At the PBEsol level, Ag₂AuTeSe₃Br (Cm, #8) shows an E_f of -0.1 eV atom⁻¹.
According to mBEEF, Cu₃BiS₄ (I4̄2m, #121) (remark: doubtful: it includes the strain energy of another functional's geometry) has an E_f of -0.2 eV atom⁻¹.
According to r2SCAN, Al5N2As2Sb (R3m) has an E_f of -0.4 eV atom⁻¹.
According to N12, TiWVC₃ (P3m1, #156) has an E_f of -0.4 eV atom⁻¹.
At the PET-OMAD-S (machine-learned potential) level, Na2BeS2 (Ibam) shows an E_f of -1.1 eV atom⁻¹.
According to r²SCAN-L, Ti₂TaCu₃ (Pmmm, #47) (remark: doubtful: it relaxed to a cell whose proportions differ from the given one's by over 8%) has an E_f of 0.0 eV atom⁻¹.
Measurements on Na2ZrO3 (C2/c) find a formation enthalpy of -1686 kJ/mol, or -2.913 eV/atom (powder, 298.15 K, hydrofluoric-acid solution calorimetry). At the HSE06 level, Na₂ZrO₃ (Cmmm, #65) shows an E_f of -2.6 eV atom⁻¹.
According to r²SCAN+D3(BJ), Fr₂AsOClF₄ (I4mm, #107) (remark: doubtful: it includes the strain energy of another functional's geometry) has an E_f of -2.3 eV atom⁻¹.
According to r2SCAN, ordered Cd₀.₂₅Hg₀.₂₅Zn₀.₅Te (R3m, #160) has an E_f of -0.5 eV atom⁻¹.
At the vdW-DF2 level, K₂MgHfTe₄ (I4̄2m, #121) shows an E_f of -1.0 eV atom⁻¹.
According to PBEsol, Lu₂In₂GaN₅ (R3̄m, #166) has an E_f of -0.7 eV atom⁻¹.
At the SevenNet-l3i5 (machine-learned potential) level, RbKNaTiOF₅ (Imm2, #44) shows an E_f of -3.1 eV atom⁻¹.
At the mBEEF level, ordered MgSbS₂Br₀.₅Cl₀.₅ (Cm, #8) shows an E_f of -1.0 eV atom⁻¹.
At the r²SCAN+D3(BJ)-ATM level, CdY₂ScN (P4/mmm, #123) shows an E_f of -1.1 eV atom⁻¹.
According to rVV10, Sr₃Sc₂O₆ (I4/mmm, #139) (remark: doubtful: it includes the strain energy of another functional's geometry) has an E_f of -3.3 eV atom⁻¹.
According to BEEF-vdW, Nb₃Au (Pm3̄n, #223) has an E_f of -0.1 eV atom⁻¹.